First-principles data

crystal & space group & case & measured & method & remark & result \\
\hline
silver sesquioxide & #43 & -3% biaxial strain in the (100) plane & - & DFT-HSE06 & - & computed smallest direct gap 2.209 eV; energy relative to the unstrained cell 13.53 meV/atom; mean in-plane stress, positive in tension -5.888 GPa \\
MgTl$_2$SnS$_4$ & #121 & - & - & AM05 & - & computed band gap 0.85 eV \\
Ba$_2$AuIn$_3$ & #8 & +3% biaxial strain in the (001) plane & - & DFT-HSE06 & - & volume 32.5 Å³/atom \\
Mg$_2$SnSe$_4$ & #121 & - & - & DFT-r2SCAN & - & volume 29.0 Å³/atom \\
cubic strontium dichloride & - & - & volume 28.30 Å³/atom (diffraction) & PET-OMAD-S+D3(BJ) (machine-learned potential) & - & volume 26.5 Å³/atom \\
Ag6N2O6SeS & R3 & - & - & r2SCAN+rVV10 & - & energy of formation -0.30 eV/atom \\
Pt$_2$Pd & #69 & - & - & EAM (force field) & - & volume 14.9 Å³/atom \\
NiCu$_3$Ag$_2$ & #164 & +1% uniaxial strain along [0001] & - & PET-OMAD-S (machine-learned potential) & - & volume 13.1 Å³/atom \\
Ag2ZnSiS4 & Pc & - & - & MACE-MPA-0 (machine-learned potential) & - & volume 21.5 Å³/atom \\
LiBTiO$_4$ & #82 & - & - & PET-OMat-S (machine-learned potential) & - & shear modulus (Hill average) 41.62 GPa; Young's modulus (Hill average) 102.8 GPa; elastic constant C11 111.4 GPa; elastic constant C12 30.16 GPa; elastic constant C13 46.32 GPa; elastic constant C33 113.4 GPa \\
K$_2$Cd$_2$OSe$_2$ & #12 & - & - & DFT-PBEsol & - & hole mass (harmonic mean over directions) 0.514 m_e; shear modulus (Hill average) 13.33 GPa; Young's modulus (Hill average) 34.27 GPa; highest zone-centre vibration of the computed cell 565.8 cm⁻¹; Poisson's ratio (Hill average) 0.285; longitudinal speed of sound in a polycrystal 3.118 km/s \\
TaPt2 & Immm & at 12 GPa & - & r2SCAN+SOC & - & density of states within about 0.2 eV of the Fermi level 0.477 states/eV per atom; mean Fermi velocity 6.373 10⁵ m/s \\
ordered Zn$_{0.2}$Cd$_{0.2}$Hg$_{0.6}$S$_{0.2}$Te$_{0.8}$ & #8 & - & - & r2SCAN+D3(BJ)-ATM & doubtful: the gap is so narrow that the bands may be crossed or inverted & computed band gap 0.06 eV \\
TiSi2C3 & P63mc & +3% uniaxial strain along [0001] & - & DFT-r2SCAN & without LO-TO splitting & top optical phonon 830 cm-1 \\
Cd$_5$HgO$_6$ & #12 & - & - & DFT-HSE06 & - & energy of formation -0.88 eV/atom \\
aluminium nitride & #216 & +1.5% uniaxial strain along [001] & unstrained AlN (P63mc): volume 10.43 Å³/atom (diffraction) & DFT-PBEsol & - & volume 10.5 Å³/atom \\
B$_4$PAs$_2$Sb & #160 & -0.5% biaxial strain in the (11-20) plane & - & DFT-r2SCAN & - & lowest optical phonon at the zone centre (negative if imaginary) 94.45 cm⁻¹ \\
α-V2O5 & Pmmn & +1.5% uniaxial strain along [010] & unstrained V2O5 (Pmmn): volume 12.80 Å³/atom (292 K, diffraction) & DFT-PBEsol & - & volume 12.6 Å³/atom \\
GaAl$_2$P$_2$As & #44 & - & - & DFT-PBEsol & - & volume 21.2 Å³/atom \\
SrLaYAg & #99 & - & - & PET-OMat-S (machine-learned potential) & - & lowest optical phonon at the zone centre (negative if imaginary) 60.26 cm⁻¹ \\
Hf2Nb3Pt & R-3m & - & - & MS-B86bl & - & volume 18.8 Å³/atom \\
Zr$_3$S$_3$Se$_2$Te & #156 & - & - & r2SCAN+rVV10 & without LO-TO splitting & top optical phonon 329 cm-1 \\
ordered Sn$_{0.25}$Si$_{0.75}$ & #160 & +1.6% biaxial strain in the (0001) plane, other dimensions held & - & DFT-PBEsol & - & energy relative to the unstrained cell 6.318 meV/atom; mean in-plane stress, positive in tension 2.737 GPa \\
CaPdAl$_6$ & #123 & - & - & LAK & - & energy of formation -0.36 eV/atom \\